Computed values

hybrid DFT (HSE06) predicts that Cs3P11 (#60) has a computed minimum direct band gap of 2.67 eV, a mass per unit volume of 2.55 g/cm³ and a formation energy with respect to competing phases of -22 meV/atom. r²SCAN+U predicts that Co2RbF6 (#11) has a computed minimum direct band gap of 2.15 eV. hybrid DFT (HSE06) predicts that ScLuSrO4 (#36) has a computed minimum direct band gap of 4.67 eV. hybrid DFT (HSE06) gives Tl2GeBr6 (P-3m1) a computed minimum direct band gap of 1.49 eV. hybrid DFT (HSE06) predicts that BaTl4SI4 (#139) has a computed minimum direct band gap of 2.56 eV. hybrid DFT (HSE06) gives Si3N2H3Cl7 (#8) a computed minimum direct band gap of 7.08 eV. DFT (r2SCAN) predicts that bowieite (Rh2S3) has a computed minimum direct band gap of 0.46 eV. In the lab, it shows a band gap of 0.8 eV (orthorhombic, thermal gap). hybrid DFT (HSE06) predicts that RbLaSe2 (R-3m) has a computed minimum direct band gap of 3.43 eV, a mass per unit volume of 4.63 g/cm³ and a formation energy with respect to competing phases of -147 meV/atom. hybrid DFT (HSE06) predicts that BiAg2Ba2Sb (#187) has a computed minimum direct band gap of 0.35 eV, a mass per unit volume of 6.94 g/cm³ and a formation energy with respect to competing phases of 4 meV/atom. hybrid DFT (HSE06) gives LaBO2F2 (#5) a computed minimum direct band gap of 7.23 eV. hybrid DFT (HSE06) predicts that Re3PS3 (#2) has a computed minimum direct band gap of 1.10 eV. hybrid DFT (HSE06) predicts that TiCaN2 (#129) has a computed minimum direct band gap of 1.91 eV. hybrid DFT (HSE06) gives AuRbBr4 (#14) a computed minimum direct band gap of 2.54 eV. r²SCAN+rVV10 gives PdMgCsF5 (#62) a computed minimum direct band gap of 1.26 eV. DFT (PBE) gives LiClO4 (#216) a computed minimum direct band gap of 5.80 eV. DFT (PBE) gives GaCsTe2 (#5) a computed minimum direct band gap of 1.23 eV. hybrid DFT (HSE06) gives AgSmS2 (#166) (remark: 4f levels left out) a computed minimum direct band gap of 2.94 eV. hybrid DFT (HSE06) gives NaCdBr3 (R-3) a computed minimum direct band gap of 4.33 eV. HSE06+D3 predicts that Ga2ZnSiSb4 (#82) has a computed minimum direct band gap of 0.85 eV, a mass per unit volume of 5.54 g/cm³ and a formation energy with respect to competing phases of 39 meV/atom. hybrid DFT (HSE06) gives GaZn2SbN4 (#31) a computed minimum direct band gap of 1.83 eV. r²SCANh predicts that TlSe-type InTlS2 (#140) has a computed minimum direct band gap of 1.69 eV, a mass per unit volume of 6.11 g/cm³ and a formation energy with respect to competing phases of 13 meV/atom. In the lab, InTlS2 (monoclinic layered, C2/c) shows a smallest direct gap of 2.28 eV (300 K, optical measurements). hybrid DFT (HSE06) predicts that PtHg3O2Br2 (#15) has a computed minimum direct band gap of 1.74 eV. hybrid DFT (HSE06) predicts that Mn5SbTe8 (#166) has a computed minimum direct band gap of 0.75 eV. HSE06+D3 predicts that CdI2 (#166) has a computed minimum direct band gap of 3.39 eV and a mass per unit volume of 5.92 g/cm³. In experiments on CdI2 (P63mc), the smallest direct gap is 3.8 eV (at an unstated temperature, by optical reflectivity, on a single crystal). In experiments on CdI2 (α (C6), P-3m1), the density is 5.67 g/cm³. HSEsol gives Ba3SiTeS4 (#62) a computed minimum direct band gap of 3.23 eV, a computed Eg (with SOC) of 3.08 eV, a mass per unit volume of 4.52 g/cm³ and a formation energy with respect to competing phases of -6 meV/atom. hybrid DFT (HSE06) gives TiSrN2 (#129) a computed minimum direct band gap of 1.99 eV, a mass per unit volume of 4.72 g/cm³ and a formation energy with respect to competing phases of -147 meV/atom. Experimentally, it has a band gap of 1.63 eV (polycrystal, optical absorption edge). DFT (r2SCAN) gives VFeRb2O5 (#4) a computed minimum direct band gap of 2.67 eV. HSE06+D3 predicts that Ca2CuO3 (Immm) has a computed minimum direct band gap of 3.72 eV and a mass per unit volume of 4.42 g/cm³. Experimentally, Ca2CuO3 (Immm) has a density of 4.21 g/cm³ (single crystal, X-ray density). r²SCAN+rVV10 gives Bi3YbCaLi5 (#107) a computed minimum direct band gap of 0.15 eV. hybrid DFT (HSE06) gives Be12C3N4 (R3) a computed minimum direct band gap of 3.45 eV. r²SCAN+rVV10 predicts that SnBeF6 (#225) has a computed minimum direct band gap of 5.69 eV. hybrid DFT (HSE06) predicts that SrGeF6 (#166) has a computed minimum direct band gap of 8.33 eV and a mass per unit volume of 4.47 g/cm³.